Calculated properties

Q: What does PBEsol give for tetragonal Ge1 Mo1 [P4/nmm]?
A: The electron-phonon resistivity at 300 K is 18.1 μΩ-cm.

Q: What does PBEsol give for tetragonal BaMoO4 (barium molybdate) [I41/amd]?
A: The modulus of rigidity (Hill average) is 15.04 GPa, the VRH-averaged elastic modulus E is 41.48 GPa, the relative energy vs. the I41/a polymorph is 23.36 meV/atom, the Poisson's ratio from the Hill-averaged bulk and shear moduli is 0.379 and the polycrystalline longitudinal elastic wave velocity vl is 4.188 km s⁻¹.

Task: estimate the MACE-MPA-0 (machine-learned potential) result for Ti6Ga2O [P-3m1].
Answer: V/N 15.0 Å³ per atom

Experimentally, SrSiO3 (Pm-3m) has a bulk modulus of 211 GPa (diamond-anvil cell P-V data).
Task: estimate the AFQMC result for cubic SrSiO3 (strontium metasilicate) [Pm-3m].
Answer: bulk modulus 226 GPa

Q: What does PBEsol give for triclinic As1 Ga4 In2 N1 P4 [P1] (-0.5% (100) biaxial strain)?
A: The lowest ω_opt(Γ) (< 0 if imaginary) is 62.21 cm-1.

Task: estimate the PBEsol result for tetragonal Cu1 Ir1 La1 P2 [I-4m2].
Answer: V/N 16.3 Å³ per atom

Q: What does HISS+SOC give for Fr4ZnP2 [R-3m]?
A: The lowest ω_opt(Γ) (< 0 if imaginary) is 27.26 cm-1.

Task: estimate the r2SCAN result for tetragonal Ga1 Zn1 Zr4 [I422].
Answer: E_f -0.36 eV atom⁻¹

Q: What does PBEsol give for rhombohedral S1 Sc4 [R-3m]?
A: The average DOS within approximately ±0.2 eV of the Fermi level is 1.319 states/eV per atom, the modulus of rigidity (Hill average) is 30.67 GPa, the VRH-averaged elastic modulus E is 79.46 GPa, the C11 is 120.1 GPa, the C12 is 42.17 GPa and the C13 is 31.41 GPa.

Q: What does PBEsol give for stannite-type Cu2HgGeS4 (under biaxial strain of +1% in the (110) plane, other dimensions fixed) (remark: without LO-TO splitting)?
A: The highest-frequency Γ mode without LO–TO splitting is 356 cm-1.

Task: estimate the PET-OMat-S (machine-learned potential) result for trigonal C1 N2 Ti1 W2 [P3m1].
Answer: modulus of rigidity (Hill average) 189.4 GPa, VRH-averaged elastic modulus E 473.4 GPa, C11 585.6 GPa, C12 180.6 GPa, C13 155.8 GPa and C33 683.9 GPa

Q: What does PBEsol+DMFT give for tetragonal Al3 Mn1 Rh2 [P4/mmm] (+1% (110) biaxial strain)?
A: The long-time d-shell moment in the paramagnet (maximum over sites) is 2.547 μ_B and the largest instantaneous d-shell magnetic moment is 2.956 μ_B.

Task: estimate the r2SCAN result for BaYZnAg3 [Cc].
Answer: E_f -0.23 eV atom⁻¹

Task: estimate the BEEF-vdW result for tetragonal Au1 Ga1 Se2 [P-4m2] (remark: without LO-TO splitting).
Answer: highest-frequency Γ mode without LO–TO splitting 235 cm-1

Task: estimate the HSE06 result for trigonal C4 Si1 Ta1 Zr2 [P3m1] (+3% (11-20) biaxial strain).
Answer: V/N 14.7 Å³ per atom

Q: What does r2SCAN+rVV10 give for orthorhombic Co3 Nb1 [Fmmm]?
A: The calculated band gap is 0.00 eV.

Measurements on BiOCl (P4/nmm) find a volume of 18.59 Å³/atom (diffraction).
Task: estimate the r2SCAN+D4 result for tetragonal BiOCl [P4/nmm].
Answer: V/N 18.7 Å³ per atom

Q: What does SG4 give for orthorhombic ordered Ga0.2Al0.8N [Imm2]?
A: The static relative permittivity is 8.9.

Task: estimate the PET-OMat-S+D3(BJ) (machine-learned potential) result for tetragonal ordered In0.25Al0.75As [I-42m].
Answer: E_f -0.35 eV atom⁻¹

Task: estimate the PBEsol result for tetragonal Al2 N1 P1 [P-4m2] (uniaxial strain ε = -0.8% along [100]).
Answer: lattice constant c 4.903 Å, density 2.790 g/cm^3, average nearest-neighbour interatomic distance 2.055 Å, shortest Al nearest-neighbour distance 1.974 Å, distance from aluminum to the furthest atom in its first coordination sphere 1.982 Å and mean ε_trans 0.282 %

Experiment gives ZnSe (F-43m) a volume of 22.76 Å³/atom (diffraction).
Task: estimate the PBEsol result for ZnSe [R3m].
Answer: V/N 22.4 Å³ per atom

Q: What does LDA give for orthorhombic ordered Mo0.5W0.5Co3 [Cmmm] (remark: doubtful: it includes the strain energy of another functional's geometry)?
A: The energy of mixing ΔE_mix (reference states: MoCo3 and WCo3, both in space group I4/mmm) is -0.039 meV/atom.

Task: estimate the LDA result for tetragonal Al5 Ir1 Ti1 [P4/mmm].
Answer: E_f -0.55 eV atom⁻¹

Task: estimate the SCAN+rVV10 result for trigonal Au1 Sb1 Sn1 [P3m1] (remark: doubtful: it includes the strain energy of another functional's geometry).
Answer: E_f -0.16 eV atom⁻¹